First-principles data

* beta-CuN₃: r2SCAN meta-GGA formation enthalpy 0.54 eV atom⁻¹ [measured: CuN3 (I41/a): formation enthalpy = 66.7 kcal/mol, or 0.723 eV/atom (298 K)]
* β-UCdO₄: r2SCAN meta-GGA formation enthalpy -2.66 eV atom⁻¹
* yttrium rhodium oxide YRhO₃ (Pnma, no. 62): r2SCAN meta-GGA formation enthalpy -2.44 eV atom⁻¹
* ZnBe2N2 (P-3m1): r2SCAN meta-GGA formation enthalpy -0.72 eV atom⁻¹
* BiSrO₂I (I4mm, no. 107): HSE06 hybrid DFT formation enthalpy -1.81 eV atom⁻¹
* Pd2NbIn (Fm-3m): r2SCAN meta-GGA formation enthalpy -0.36 eV atom⁻¹
* YZn2 (Imma): r2SCAN meta-GGA formation enthalpy -0.45 eV atom⁻¹ [measured: formation enthalpy = -143.8 kJ/mol (powder, 298 K, zinc vapour pressure by dew point)]
* TlSbAs₂O₈ (P-3, no. 147): r2SCAN meta-GGA formation enthalpy -1.33 eV atom⁻¹
* lead lanthanum sulfide PbLa₂S₄ (P-4, no. 81): r²SCAN+rVV10 formation enthalpy -2.00 eV atom⁻¹
* TbOBr (R-3m, no. 166): r²SCAN+rVV10 formation enthalpy -3.27 eV atom⁻¹
* CsGaH4 (Imm2): r2SCAN meta-GGA formation enthalpy -0.25 eV atom⁻¹
* thallium platinum oxide TlPt₃O₄ (Fm-3m, no. 225): r2SCAN meta-GGA formation enthalpy -0.68 eV atom⁻¹
* yttrium scandium chloride YScCl₆ (R3, no. 146): r²SCAN+rVV10 formation enthalpy -2.59 eV atom⁻¹
* AlIn₃Se₅S (Pm, no. 6): r²SCAN+rVV10 formation enthalpy -0.76 eV atom⁻¹
* lithium gold fluoride LiAuF₄ (P2₁/c, no. 14): r²SCAN+rVV10 formation enthalpy -1.90 eV atom⁻¹
* Zn2PdBr6 (C2): r²SCAN+rVV10 formation enthalpy -0.73 eV atom⁻¹
* CsNbP₂O₈ (C2/c, no. 15): r2SCAN meta-GGA formation enthalpy -2.62 eV atom⁻¹
* chalcopyrite AlLiTe₂: HSE06 hybrid DFT formation enthalpy -0.86 eV atom⁻¹
* ZnHg₃Se₂Cl₄ (Cmc2₁, no. 36): r2SCAN meta-GGA formation enthalpy -0.81 eV atom⁻¹
* TaSiSb (P4/nmm, no. 129): r2SCAN meta-GGA formation enthalpy -0.31 eV atom⁻¹
* β-LiSn (I41/amd): r2SCAN meta-GGA formation enthalpy -0.33 eV atom⁻¹ [measured: LiSn (ζ): formation enthalpy = -70.2 kJ/mol, or -0.364 eV/atom]
* B20 RhSi (P2₁3, no. 198): r2SCAN meta-GGA formation enthalpy -0.81 eV atom⁻¹ [measured: formation enthalpy = -122.17 kJ/mol]
* platinum silicide Pt₈Si (I4/mmm, no. 139): r2SCAN meta-GGA formation enthalpy -0.15 eV atom⁻¹
* HfOBr (P4/nmm, no. 129): r²SCAN+rVV10 formation enthalpy -2.29 eV atom⁻¹